Calculated properties

According to CHGNet 0.3.0 (machine-learned potential), H4MnO2Cl2 [No. 12] (under uniaxial strain of +1.5% in the [001] direction) (remark: not the ground state; doubtful: it relaxed to a cell whose proportions differ from the given one's by over 8%) has an atomic volume of 14.5 A^3/atom. In the lab, unstrained H4MnO2Cl2 (C2/m) shows a volume of 13.22 Å³/atom (diffraction).
According to CHGNet 0.3.0+D3(BJ) (machine-learned potential), wolframite InTaO4 [P2/c] (-2% biaxial strain in the (010) plane) has an atomic volume of 12.1 A^3/atom. Measurements on unstrained InTaO4 (P2/c) find a volume of 11.98 Å³/atom (diffraction).
At the DFT-PBEsol level, Zn2MoO4 [No. 15] (under uniaxial strain of -1.2% in the [010] direction) shows an atomic volume of 13.0 A^3/atom.
According to DFT-PBEsol, SnGeSi6 [No. 82] has an atomic volume of 21.9 A^3/atom.
According to PET-OMat-S (machine-learned potential), Y2Cu3Al [R-3m] has an atomic volume of 17.8 A^3/atom.
According to DFT-PBEsol, ZnCdAs8 [No. 2] has an atomic volume of 22.6 A^3/atom.
According to PET-MAD-S 1.6 (machine-learned potential), ZrIr6Al [No. 123] (under uniaxial strain of -2% in the [001] direction) has an atomic volume of 14.7 A^3/atom.
At the HSE03 level, 211 MAX phase Ti2AlC ((10-10)-plane biaxial strain: +1.5%) shows an atomic volume of 14.1 A^3/atom.
At the r2SCAN+SOC level, Hf3Pd2Al3 [No. 189] shows an atomic volume of 18.2 A^3/atom.
At the MS2 level, InAl3P3N [No. 25] shows an atomic volume of 18.3 A^3/atom.
At the PET-MAD-S 1.6 (machine-learned potential) level, CsHgTlCl6 [P312] shows an atomic volume of 35.5 A^3/atom.
According to r2SCAN+rVV10, Ge3Te4 [No. 166] (external pressure of 2 GPa) has an atomic volume of 26.2 A^3/atom.
According to DFT-PBEsol, Zr3NbMg2C2 [No. 164] (P3m1-ordered, unlike-pair fraction 0%) has an atomic volume of 18.0 A^3/atom.
According to DFT-PBEsol, In2TeS [Ima2] (+1.2% biaxial strain in the (001) plane) has an atomic volume of 28.2 A^3/atom.
According to rev-vdW-DF2, Sn2Te3 [No. 166] ((0001)-plane biaxial strain: +2.4%) has an atomic volume of 32.1 A^3/atom.
At the DFT-PBEsol level, ErCuGe [No. 194] shows an atomic volume of 18.4 A^3/atom.
At the DFT-HSE06 level, Cd4S2SeTe [No. 25] shows an atomic volume of 28.6 A^3/atom.
According to DFT-PBEsol, 6H-ZnS has an atomic volume of 19.2 A^3/atom. Experimentally, ZnS (4-layer polytype, P63mc) has a volume of 19.81 Å³/atom (diffraction).
At the r2SCAN+rVV10 level, NiGeS3 [No. 162] shows an atomic volume of 18.8 A^3/atom.
At the LAK level, Heusler TiNi2Al shows an atomic volume of 13.0 A^3/atom.
According to DFT-r2SCAN, MgZrCo2 [No. 225] ((110)-plane biaxial strain: +3%) has an atomic volume of 14.9 A^3/atom.
According to SevenNet-l3i5 (machine-learned potential), Y2Mo2O7 [Fd-3m] (+1.6% uniaxial strain along [001]) has an atomic volume of 12.9 A^3/atom. When unstrained Y2Mo2O7 (Fd-3m) is measured, the volume is 12.17 Å³/atom (diffraction).
According to DFT-r2SCAN, WRh3 [No. 221] has an atomic volume of 14.1 A^3/atom. Measurements on WRh3 (P63/mmc) find a volume of 14.00 Å³/atom (diffraction).
At the rVV10 level, ScAgSe2 [No. 166] shows an atomic volume of 22.7 A^3/atom.